compound  symmetry  case  lab value  theory  remark  mean electron effective mass [electron masses]
HfO₃Zn  R3c  -1% biaxial strain in the (11-20) plane  -  PBE  -  0.39
wurtzite GaN  P63mc  -2% biaxial strain in the (0001) plane  unstrained GaN (P63mc): electron mass 0.22 m_e (300 K, experimental literature value)  PBE  -  0.17
GaInO₆Zn₃  R3m  -  GaInO6Zn3 (R-3m): electron mass 0.2 m_e (Seebeck coefficient against carrier density)  LDA  -  0.20
Al₂LaLuO₆  P4/mmm  -  -  PBE  -  0.54
MoS₄W  -  two-dimensional (2D) nanosheet, +1.5% uniaxial strain in its plane, at right angles to a shortest lattice vector  -  GFN1-xTB (tight binding)  -  0.47
SnO  -  sheet, +3% uniaxial strain along a shortest lattice vector  -  LDA (VWN)  -  0.96
CdSe₂Zn  P-4m2  -  -  AM05  -  0.08
Li5F3Cl2  R-3m  at 6 GPa  -  rev-vdW-DF2  -  0.72
Mo₃S₈W  P-6m2  +1.5% uniaxial strain along [11-20]  -  LDA  doubtful  0.61
HfO₈Sn₃  Pmmm  at 1.5 GPa  -  PBE  -  0.20
Hf₂O₈PbSi  Pm  on the lattice of TiHf2SiO8  -  r2SCAN  -  0.60
ZnGaAlO4  R3m  +3.38% shear strain between [11-20] and [1-100]  -  LDA  -  0.28
HS₂Sc  Cmc2₁  -  -  LDA  -  0.65
O₄SiSn  Pc  -2% biaxial strain in the (001) plane  -  LDA  -  0.56
Ti5SiN8  F-43m  +2% biaxial strain in the (001) plane, other dimensions held  -  mBJ  -  0.45
Ga₂InO₆Sc  P3m1  -  -  PBEsol  -  0.24
CdS₅Zn₄  R3m  -1% uniaxial strain along [0001]  -  LDA  -  0.16
Ga2PAs  P3m1  -  -  r2SCAN  -  0.15
GeSi5C5Sn  R3  -1% biaxial strain in the (0001) plane  -  MS2  doubtful  0.36
AlO₄ScZn  R3m  -  -  PBEsol  -  0.40
SnGeO4  Pnc2  +1.5% biaxial strain in the (001) plane  -  r2SCAN  -  0.20
Li2ScYS4  C2/m  on the lattice of Li2ScBiS4  -  LDA  doubtful  0.55
BiHfKO₆Sr  F-43m  +2.25% biaxial strain in the (001) plane  -  PBEsol  doubtful  0.35
CdMgS₂  R-3m  -1.6% uniaxial strain along [11-20]  -  PBE  doubtful  0.29
Br₂Pb  -  two-dimensional (2D) nanosheet  -  PBE  -  0.33
orthorhombic O₅V₂  Pmmn  +1.5% biaxial strain in the (100) plane  -  LDA  doubtful: it relaxed to a cell whose proportions differ from the given one's by over 8%  1.96
AlGa₃O₆  Cm  -  -  rSCAN  -  0.30
ZnGeN2  R-3m  -  -  PBE  -  0.43
cubic perovskite CdCsF₃  -  +2% biaxial strain in the (001) plane  -  PBEsol  -  0.40
CaO₆PbZr₂  Amm2  -  -  PBEsol  doubtful  0.83
Ga₅PSb₄  I-4  -  -  PBEsol+D3  -  0.02
ScCdInO4  Imma  -3% uniaxial strain along [100]  -  PBE  -  0.27